Simulation summary

| Compound | Symmetry | Theory | Result | measured |
|---|---|---|---|---|
| CaTiF5 | C2/c | DFT (PBE) | cell volume per atom 15.4 Å³ per atom | volume = 14.94 Å³/atom (293 K, diffraction) |
| NbSeBr | R3m, no. 160 | r2SCAN+D4 | mass density 5.81 g/cm³; energy relative to competing phases 1 meV per atom | - |